Within r2SCAN+rVV10, SnTe (space group R-3m) (+0.75% biaxial strain in the (0001) plane) is found to have a lowest optical-branch frequency at the BZ center (negative for an imaginary mode) of 51.25 cm⁻¹. the beryllium mercury zinc telluride Be2HgZnTe4 (space group Pmm2, No. 25) was studied in PET-OMAD-S (machine-learned potential), where its G_VRH equals 24.66 GPa, its isotropic Young's modulus in the Voigt–Reuss–Hill (VRH) scheme equals 63.77 GPa, its ν_VRH equals 0.293, its longitudinal wave speed cL in a polycrystal equals 3.667 km s⁻¹, its polycrystalline transverse sound velocity equals 1.984 km s⁻¹ and its θD from elastic constants equals 221.6 K. Measurements on unstrained ZnO (P63mc) find a volume of 11.80 Å³/atom (diffraction). Within SCAN+rVV10, B1 zinc oxide (ε_[001] = +1.5%, uniaxial) is found to have a cell volume per atom of 9.7 Å^3/atom. Measurements on SnS2 (P-3m1) find a band gap of 2.2 eV (n-type). Within DD-RSH-CAM, 2H-tin disulfide is found to have a calculated VBM–CBM gap of 2.53 eV. Within HSE, GaAlIn4P2As4 (space group Cm, No. 8) (+0.75% (001) biaxial strain) is found to have a calculated VBM–CBM gap of 0.85 eV. Within r2SCAN+rVV10, the Cu-Ni-In compound CuNi3In4 (space group Im-3m, No. 229) is found to have a density of states N(E) averaged over approximately EF ± 0.2 eV of 0.340 states/eV per atom. Within PET-OMAD-S (machine-learned potential), the Mn-Fe compound MnFe3 (space group Pm-3m, No. 221) is found to have a cell volume per atom of 10.0 Å^3/atom. Al3Ir3Ti2HfMg3 (space group Imm2, No. 44) was studied in mBEEF (remark: doubtful), where its CBM effective mass equals 1.70 m0. the yttrium tantalum arsenide YTaAs (space group I4/mmm, No. 139) (+2.25% (001) biaxial strain) was studied in optB88-vdW, where its density of states N(E) averaged over approximately EF ± 0.2 eV equals 0.662 states/eV per atom, its elastic strain energy equals 15.37 meV/atom and its mean in-plane stress (negative in compression) equals 5.102 GPa. the cesium rubidium sodium fluoride CsRb2NaF4 (space group Imm2, No. 44) was studied in HSE, where its ΔHf equals -2.66 eV atom⁻¹. Within GGA-PBEsol, the strontium calcium gold antimonide SrCaAuSb (space group F-43m, No. 216) is found to have a lowest optical-branch frequency at the BZ center (negative for an imaginary mode) of 45.22 cm⁻¹. the indium bismuth tantalum oxide InBiTa2O8 (space group P-1, No. 2) (-1.6% (001) biaxial strain) was studied in MACE-MPA-0 (machine-learned potential), where its elastic strain energy equals 4.398 meV/atom and its mean in-plane stress (negative in compression) equals -3.401 GPa. Within r²SCAN, Mg2LaPd2 (space group I4/mmm) is found to have a ΔHf of -0.67 eV atom⁻¹. In experiments on unstrained Bi2SeO5 (Aem2), the volume is 15.91 Å³/atom (293 K, diffraction). Within PET-OMat-S+D3(BJ) (machine-learned potential), alpha-Bi2SeO5 (-1.6% (100) biaxial strain) is found to have a cell volume per atom of 15.8 Å^3/atom. K5H4Cl (space group Immm, No. 71) was studied in HSE, where its cell volume per atom equals 25.2 Å^3/atom. Within GGA-PBEsol, GaCdSbSe (space group R3m, No. 160) (-2% (0001) biaxial strain) is found to have a cell volume per atom of 27.5 Å^3/atom. In the lab, unstrained Ga2Se3 (Cc) shows a volume of 24.56 Å³/atom (diffraction). Within HSE, gallium(III) selenide (Ga2Se3) (space group I4_1md, No. 109) (-1.2% (001) biaxial strain) is found to have a cell volume per atom of 28.0 Å^3/atom. Within GGA-PBEsol, the Mn-Ni-Pt compound Mn2NiPt9 (space group P-3m1, No. 164) (+2.4% (0001) biaxial strain) is found to have a cell volume per atom of 14.8 Å^3/atom. Within GGA-PBEsol, the niobium vanadium carbide NbV3C4 (space group Pmmm, No. 47) is found to have a ΔHf of -0.51 eV atom⁻¹. the Mg-Au-Pt-Al compound MgAuPtAl (space group F-43m, No. 216) (lattice parameters set to MgRhPtAl values) was studied in GGA-PBEsol, where its density of states N(E) averaged over approximately EF ± 0.2 eV equals 0.265 states/eV per atom, its mean carrier speed at the Fermi energy equals 11.92 10⁵ m/s, its polarization-averaged intraband plasma energy equals 8.487 eV and its product of resistivity and electron mean free path, averaged over directions equals 8.292 10⁻¹⁶ Ω m². Within HSE, the Y-Co-Ga compound YCo4Ga (space group F-43m, No. 216) is found to have a cell volume per atom of 15.1 Å^3/atom. CsRb5Au2Br4 (space group C2/m) was studied in GW (G0W0 from r2SCAN), where its calculated VBM–CBM gap equals 5.52 eV. Within HSE, the sodium lithium zinc selenide NaLiZnSe2 (space group Cm, No. 8) is found to have a cell volume per atom of 21.2 Å^3/atom. Within LDA, the Mg-Ni-Zn compound Mg2NiZn3 (space group R-3m, No. 166) is found to have a density of states N(E) averaged over approximately EF ± 0.2 eV of 0.299 states/eV per atom. CuZrP2 (space group P4/nmm) was studied in GGA-PBEsol, where its ΔHf equals -0.87 eV atom⁻¹. Within PET-OMAD-S+D3(BJ) (machine-learned potential), PtHfS3Se (space group P3m1, No. 156) is found to have a highest Γ-point phonon frequency of the simulation cell of 333.5 cm⁻¹. Zn3Hg2S2Se3 (space group R3m, No. 160) was studied in r²SCAN (remark: doubtful: the gap is so narrow that the bands may be inverted), where its hole effective mass mh* harmonically averaged over directions equals 0.173 m0. Within r²SCAN, the Au-Zn compound Au3Zn (space group Pm-3m, No. 221) is found to have a lowest optical-branch frequency at the BZ center (negative for an imaginary mode) of 60.12 cm⁻¹. Within GFN1-xTB (tight binding), HfSi3C4 (space group Amm2) (remark: without LO-TO splitting) is found to have an ω_max(Γ) of 768 cm⁻¹. Within SCAN, La2Se2HF (space group P-6m2) is found to have a hole effective mass mh* harmonically averaged over directions of 1.012 m0. Within LDA, SnGe3Se4 (space group Cm) is found to have an incompressibility of 22 GPa. Within HSE06+BSE, barium hexafluorogermanate (BaGeF6) (space group Fm-3m, No. 225) is found to have a ground-state direct-exciton binding energy of 3.117 eV, an energy of the lowest optically active exciton of 6.490 eV and a refractive index at λ = 589 nm from the Bethe–Salpeter equation of 1.417.